First-principles data

| crystal | symmetry | case | lab value | theory | calculated lowest direct bandgap [eV] |
|---|---|---|---|---|---|
| monoclinic ordered Hf0.5Zr0.5S2 | P2/m | - | - | GW (G0W0@PBE) | 1.734 |
| tetragonal ordered Hf0.25Zr0.75O2 | P-4m2 | - | - | HSE06@PBE | 6.144 |
| Zr3TiS8 | - | sheet, on the lattice of HfZr3S8 | - | DFT-PBE | 0.870 |
| PbZnSeTe | R3m | on the lattice of PbSnSeTe | - | revPBE | 0.765 |
| CuBiO2 | P3m1 | at 8 GPa | - | PBE0 | 2.761 |
| ferroelectric LiNbO3 | R3c | - | smallest direct gap = 4.3 eV (single crystal, 298 K, direct transition) | HSE06@PBE | 5.484 |
| trigonal ordered Cd0.5Zn0.5S0.5Se0.5 | P3m1 | keeping the HgZnSSe lattice | Cd0.5Zn0.5S0.5Se0.5 (wurtzite, P63mc): band gap = 2.45 eV (film, 300 K, optical transmission) | DFT-HSE06 | 1.613 |
| monoclinic Al3B3N5As | Cm | - | - | HSE06@PBE | 1.912 |
| trigonal AlBN2 | P3m1 | +2.25% [1-100]/[11-20] shear strain | - | GW (G0W0@PBE) | 6.441 |
| cubic diamond (C) | - | - | smallest direct gap = 7.3 eV (diamond) | DFT-HSE06 | 7.009 |
| TiSiO4 | P2 | - | - | r2SCAN0 | 6.864 |
| tetragonal ordered PbHf0.5Ti0.5O3 | I4/m | - | - | PW91 | 2.405 |
| theta-Al2O3 | - | +1.5% [010]/[100] shear strain | unstrained Al2O3 (sapphire, R-3c): band gap = 9.0 eV (300 K) | DFT (LDA) | 5.051 |
| Sr2ZrTiO6 | I4/m | - | - | optB88-vdW | 2.673 |
| orthorhombic In2GaP2As | Imm2 | - | - | GW (G0W0@PBEsol) | 1.162 |
| trigonal ordered Na1.5Li1.5Bi | P3m1 | - | - | GLLB-SC | 0.961 |
| trigonal ordered In0.5Ga0.5Se | P-3m1 | -2.4% biaxial strain parallel to (0001) | - | PBE+D3(BJ) | 0.893 |
| defect chalcopyrite CdGa2Te4 | I-4 | - | - | HSE06@PBE | 1.870 |
| monoclinic Y2TaPO8 | Cm | - | - | HSE06+D3(BJ) | 4.920 |
| rhombohedral LiYPCl | R3m | (0001) in-plane biaxial strain of +2.25%, no out-of-plane cell relaxation | - | HSE06@PBE | 3.316 |
| monoclinic GeSi2O6 | C2 | uniaxial strain ∥ [001]: -2.4% | - | HSE06@PBE | 6.702 |
| high quartz (SiO2) | - | +2% biaxial strain parallel to (0001) | unstrained SiO2 (P42/mnm): optical gap = 8.75 eV (single crystal, 290 K, optical absorption threshold) | PBE+D3(BJ) | 5.958 |
| cubic LaAlO3 | - | +4.5% biaxial strain parallel to (111) | unstrained LaAlO3 (perovskite, R-3c): band gap = 5.6 eV | LAK | 3.845 |
| trigonal yttrium lutetium oxide (YLuO3) | P3m1 | uniaxial [0001] strain of +2.4%, laterally clamped | - | DFT-r2SCAN | 4.742 |
| β-BeO | - | +2% biaxial strain parallel to (001) | unstrained BeO (P63mc): band gap = 10.5 eV (300 K, average over anisotropy) | HSE06@PBE | 8.801 |
| wurtzite AlSb | - | - | AlSb (F-43m): smallest direct gap = 2.3 eV | MS2 | 1.476 |
| chalcopyrite MgSiSb2 | - | - | - | PBE0@PBE | 2.053 |
| monoclinic ordered Ge0.5Si0.5O2 | P2 | keeping the SnSiO4 lattice | - | HSE06@PBE | 5.481 |
| monoclinic Rb12IClBr10 | C2/m | - | - | TPSS | 4.117 |
| cubic KCdF3 | Pm-3m | - | - | PBEsol0 | 7.399 |
| orthorhombic ScGe2TaO6 | Amm2 | - | - | DFT-r2SCAN | 3.544 |
| Ba2ZrPbO6 | P4/mmm | +2% uniaxial strain along [110], other dimensions held | - | DFT-PBEsol | 0.664 |